DFT results

At the PET-MAD-S 1.6 (machine-learned potential) level, Ta3NbO10 in Pm shows a volume of 13.8 Å³/atom.
At the DFT (LDA) level, WMoIrAg in Pmm2 shows a volume of 14.9 Å³/atom.
According to DFT (PBE), MgTiO3 in C2/m (+2% biaxial strain in the (001) plane) has a volume of 11.6 Å³/atom. In experiments on unstrained MgTiO3 (R-3), the volume is 10.25 Å³/atom (diffraction).
At the rigid-ion Morse (force field) level, Si2GeO6 in C222 (+1% biaxial strain in the (001) plane) shows a volume of 15.0 Å³/atom.
At the DFT (PBE) level, CdHgSeTe in P3m1 shows a volume of 33.8 Å³/atom.
According to PET-OMAD-S (machine-learned potential), LiInO2 in R-3m (+0.75% uniaxial strain along [0001]) has a volume of 10.9 Å³/atom.
At the SevenNet-0 (machine-learned potential) level, Li2TaNbO6 in C2 (+1% biaxial strain in the (100) plane) shows a volume of 12.7 Å³/atom.
At the PET-OMAD-S (machine-learned potential) level, In4PAsSb2 in Cm shows a volume of 30.4 Å³/atom.
At the DFT (r2SCAN) level, Lu2Zn17 in R-3m (biaxial ε_∥ = +0.8%, (0001) plane) shows a volume of 15.3 Å³/atom. Experiment gives unstrained Lu2Zn17 (R-3m) a volume of 15.85 Å³/atom (diffraction).
According to DFT (PBE), Fe2TlSb2 in I4cm has a volume of 21.2 Å³/atom.
According to DFT (PBE), CuAl3 in R-3m (biaxial ε_∥ = +1%, (11-20) plane) has a volume of 15.3 Å³/atom.
According to DFT (PBEsol), ordered Si0.5Ge0.5 in Pm has a volume of 21.3 Å³/atom.
According to PET-OMat-S (machine-learned potential), MoOS in P4/nmm has a volume of 17.1 Å³/atom.
According to DFT (PBEsol), ReMoO6 in P4mm has a volume of 13.5 Å³/atom.
At the PET-OMAD-S (machine-learned potential) level, CdSrHg2 in Fm-3m shows a volume of 24.9 Å³/atom.
According to PBE+D3(BJ), CaFCl in P63/mmc has a volume of 18.2 Å³/atom. Experiment gives CaFCl (P4/nmm) a volume of 17.23 Å³/atom (diffraction).